Computed values

Experiment gives SiO2 (C2/c) a volume of 12.67 Å³/atom (298 K, diffraction).
Task: estimate the r²SCAN result for moganite (silicon dioxide) (C2/c, no. 15).
Answer: average volume per atom 12.6 Å3/atom

Q: What does GGA-PBE give for TiSnPb2O6 (P4/mmm, no. 123)?
A: The average volume per atom is 13.2 Å3/atom.

Q: What does r²SCAN give for Al3As2Sb (C222, no. 21)?
A: The crystallographic density Dx is 3.909 g/cm3, the avg. NN distance rNN is 2.504 Å, the cell length a is 5.847 Å, the unit cell dimension b is 17.52 Å and the lattice constant c is 5.849 Å.

Task: estimate the LDA result for GeSi2O6 (C2).
Answer: average volume per atom 12.1 Å3/atom

When unstrained BiSCl (Pnma) is measured, the band gap is 1.9 eV (powder).
Task: estimate the LDA result for demicheleite-(Cl) (bismuth sulfide chloride) (Pnma, no. 62) (-1.5% (001) biaxial strain).
Answer: calculated smallest valence-to-conduction band gap at the same k-point 1.833 eV

As measured, VSi2 (P6422) has a volume of 12.82 Å³/atom (diffraction).
Q: What does GGA-PBE give for VSi2 (I4/mmm)?
A: The average volume per atom is 12.8 Å3/atom.

Q: What does WC give for NbCo2Al (P4/mmm)?
A: The N(E) within ~0.2 eV of EF is 0.735 states/eV per atom and the mean Fermi speed is 3.840 10⁵ m/s.

Task: estimate the LDA result for YSi2NbO8 (I-4).
Answer: ΔEf -3.32 eV/atom

In experiments on Ni (Fm-3m), the saturation moment per atom is 0.616 μB (extrapolated to 0 K).
Task: estimate the GGA-PBEsol result for nickel.
Answer: net magnetic moment μ 0.62 μB per atom

Q: What does GGA-PBEsol give for FeAsCl (Pmn2_1, no. 31) (external pressure of 2.5 GPa)?
A: The average volume per atom is 15.3 Å3/atom.

Task: estimate the PET-MAD-S 1.6 (machine-learned potential) result for cadmium tin phosphide (P3m1, no. 156).
Answer: average volume per atom 25.8 Å3/atom

Q: What does PBE+D3(BJ) give for Ga3B3N5As (Cm, no. 8)?
A: The calculated smallest valence-to-conduction band gap at the same k-point is 0.657 eV.

Experiment gives NbO2 (P42/mnm) a formation enthalpy of -797 kJ/mol (rutile type).
Task: estimate the revTPSS result for rutile niobium dioxide (P4_2/mnm, no. 136) (remark: doubtful: it includes the strain energy of another functional's geometry).
Answer: ΔEf -2.49 eV/atom

Q: What does PET-OMAD-S (machine-learned potential) give for ordered Cs0.5Rb0.5H (P4/mmm, no. 123)?
A: The Voigt–Reuss–Hill shear modulus is 8.03 GPa, the Hill-averaged Young's modulus is 20.01 GPa, the elastic tensor component C11 is 22.93 GPa, the elastic tensor component C12 is 10.67 GPa, the elastic tensor component C13 is 5.60 GPa and the elastic tensor component C33 is 28.59 GPa.

When GeZr3O8 (I-42m) is measured, the volume is 10.91 Å³/atom (diffraction).
Task: estimate the MACE-MPA-0 (machine-learned potential) result for GeZr3O8 (P-4m2, no. 115).
Answer: average volume per atom 11.5 Å3/atom

Task: estimate the MACE-MPA-0 (machine-learned potential) result for ordered Mg0.5Zn0.5O (R-3m, no. 166) (under uniaxial strain of +1% in the [0001] direction).
Answer: E(ε) − E(0) 0.804 meV/atom and σ (uniaxial, tension positive) 2.596 GPa

Q: What does r²SCAN give for Tc2ThSi2 (I4/mmm, no. 139) (-1.6% (001) biaxial strain)?
A: The average volume per atom is 17.7 Å3/atom.

Task: estimate the GGA-PBE result for AlGa5N6 (Cm, no. 8) (under uniaxial strain of -2.4% in the [010] direction).
Answer: direction-averaged hole mass mh (harmonic mean) 0.474 m_0, E(ε) − E(0) 6.261 meV/atom and σ (uniaxial, tension positive) -7.161 GPa

Task: estimate the GGA-PBE result for ZnCdMgO3 (Imm2, no. 44) (under uniaxial strain of +1.5% in the [100] direction) (remark: without LO-TO splitting).
Answer: highest-frequency Γ mode without LO–TO splitting 522 cm^-1

Q: What does r²SCAN give for AgW3Ta (Cm, no. 8) (under uniaxial strain of -1% in the [001] direction) (remark: doubtful: the average over energy may be far from the value at the Fermi level itself, and can even change the other way)?
A: The N(E) within ~0.2 eV of EF is 0.619 states/eV per atom.

Q: What does MACE-MPA-0 (machine-learned potential) give for AlNiCo2 (P-6m2, no. 187) (remark: without LO-TO splitting)?
A: The highest-frequency Γ mode without LO–TO splitting is 334 cm^-1.

Q: What does GGA-PBEsol give for EuPbSeTe (R3m) (remark: doubtful: the gap is so narrow that the bands may be crossed or inverted)?
A: The calculated electronic band gap is 0.02 eV.

Task: estimate the PET-OMat-S (machine-learned potential) result for TiNbRu4Al2 (R-3m).
Answer: Voigt–Reuss–Hill shear modulus 96.78 GPa, Hill-averaged Young's modulus 252.2 GPa, elastic tensor component C11 341.8 GPa, elastic tensor component C12 148.4 GPa, elastic tensor component C13 148.9 GPa and elastic tensor component C33 342.4 GPa

Task: estimate the PBE+D3 result for In2B3N5 (Imm2, no. 44).
Answer: average volume per atom 9.1 Å3/atom

Task: estimate the Buckingham (force field) result for anatase TiO2 (I41/amd) (-3% biaxial strain in the (110) plane).
Answer: lowest zone-center optical phonon frequency (negative if imaginary) 204.8 cm^-1

Task: estimate the PET-OMat-S (machine-learned potential) result for V2TaNbO8 (Imm2) (-1.6% uniaxial strain along [010]).
Answer: average volume per atom 11.5 Å3/atom

Q: What does MACE-MPA-0 (machine-learned potential) give for AlMn2C2 (Cmmm, no. 65) (remark: doubtful: it relaxed to a cell whose proportions differ from the given one's by over 8%)?
A: The lowest zone-center optical phonon frequency (negative if imaginary) is -274.8 cm^-1.

Task: estimate the r²SCAN result for MoTi2HfSi8 (Pm, no. 6).
Answer: ⟨dNN⟩ (Mo site, 10-fold coordination) 2.688 Å

Q: What does vdW-DF give for NbScSe4 (P-6m2, no. 187)?
A: The N(E) within ~0.2 eV of EF is 1.227 states/eV per atom.

Measurements on MoB (I41/amd) find a volume of 10.23 Å³/atom (diffraction).
Q: What does rSCAN give for beta-MoB (Cmcm)?
A: The average volume per atom is 10.3 Å3/atom.

Q: What does GGA-PBEsol give for Hf2TiO6 (Immm) (remark: without LO-TO splitting)?
A: The highest-frequency Γ mode without LO–TO splitting is 674 cm^-1.

When FeB (FeB type, Pnma) is measured, the saturation moment per atom is 0.56 μB (bulk magnetic measurements).
Q: What does rev-vdW-DF2 give for iron monoboride (I4_1/amd, no. 141)?
A: The net magnetic moment μ is 0.66 μB per atom.